First-principles data

[LDA] K6ZnS4 [P6_3mc], +1.5% uniaxial strain along [11-20], other dimensions held: average electron effective mass = 0.33 mₑ
[r2SCAN] HfGe2Si3N8 [Pm], +1.6% biaxial strain in the (100) plane: average electron effective mass = 0.41 mₑ
[LDA] Mo4SSeTe6 [Pm]: average electron effective mass = 0.82 mₑ
[rev-vdW-DF2] HgSnS2 [R3m] (remark: doubtful): average electron effective mass = 0.83 mₑ
[PBEsol] tetragonal PbTiO3 [P4mm], +1% biaxial strain in the (001) plane (remark: doubtful: the result may have an error that comes from the set-up or the analysis): average electron effective mass = 0.78 mₑ
[PBE] GeSiC2 [P-4m2], -2.25% biaxial strain in the (001) plane, other dimensions held: average electron effective mass = 0.30 mₑ
[r2SCAN+rVV10] cubic cadmium selenide [F-43m], +2% biaxial strain in the (001) plane: average electron effective mass = 0.09 mₑ; vs experiment: CdSe (F-43m): electron mass 0.119 m_e (film, doped, 10.5 nm, 4.2 K, cyclotron resonance)
[WC] K5Cl3Br2 [R-3m], +3.6% shear strain between [0001] and [11-20]: average electron effective mass = 0.42 mₑ
[PBE] HfTi2Ni3Sn3 [Imm2], +1.6% uniaxial strain along [001] (remark: doubtful): average electron effective mass = 0.71 mₑ
[PBE] SiO2 [P6322]: average electron effective mass = 0.57 mₑ; vs experiment: SiO2 (amorphous): electron mass 0.5 m_e (film, tunnelling effective mass, thermally grown thin oxide, Fowler-Nordheim tunnelling)
[GLLB-SC] ZrGeSi2O8 [P3], at 8 GPa: average electron effective mass = 0.68 mₑ
[r2SCAN] rhombohedral KO3I [R3m]: average electron effective mass = 0.46 mₑ
[LDA] Zn8SSe4Te3 [P3m1] (remark: doubtful: the gap is so narrow that the bands may be inverted): average electron effective mass = 0.07 mₑ
[r2SCAN] RbVBr3 [P6_3/mmc]: average electron effective mass = 1.78 mₑ
[PBEsol] SnGe3O8 [P2]: average electron effective mass = 0.20 mₑ
[GLLB-SC] GaAl3AsSb3 [Cm], +1% biaxial strain in the (100) plane: average electron effective mass = 0.09 mₑ
[LDA+U] Pb3Sn2TiO9 [Pm]: average electron effective mass = 0.37 mₑ
[vdW-DF-cx] B8N7As [Fmm2]: average electron effective mass = 0.41 mₑ
[LDA] KAgBr2 [P-3m1]: average electron effective mass = 0.28 mₑ
[LDA] lithium bismuthate [C2/c]: average electron effective mass = 0.36 mₑ
[LDA] ZrTiSeS3O2, 2D sheet, +4% biaxial strain in its plane (remark: doubtful): average electron effective mass = 0.70 mₑ
[optB88-vdW] SrPbTi2O6 [P4/mmm] (remark: doubtful): average electron effective mass = 0.62 mₑ
[LAK] lanthanum scandate [P3m1]: average electron effective mass = 1.03 mₑ
[r2SCAN] NaLiIn2Se4 [C2221]: average electron effective mass = 0.27 mₑ
[PBEsol+U] Ba2TiZrO6 [P4/mmm]: average electron effective mass = 0.63 mₑ
[PBE] K2TaNbO6 [P4mm], +1% biaxial strain in the (001) plane (remark: doubtful): average electron effective mass = 0.42 mₑ
[LDA] zirconium disulfide [P-3m1], -0.5% biaxial strain in the (0001) plane: average electron effective mass = 0.51 mₑ
[PBE] BaPbSn2O6 [P4/mmm]: average electron effective mass = 0.24 mₑ
[mBJ] SnZn3Zr4O12 [Im-3]: average electron effective mass = 1.02 mₑ
[PBEsol] LiScAs2O7 [C2], +2.4% uniaxial strain along [100], other dimensions held: average electron effective mass = 0.57 mₑ
[LDA] calcium chloride, 2D sheet, +3% uniaxial strain in its plane, at right angles to a shortest lattice vector, other dimensions held (remark: doubtful): average electron effective mass = 0.97 mₑ
[LDA] Li8PbGeO8 [Amm2]: average electron effective mass = 0.62 mₑ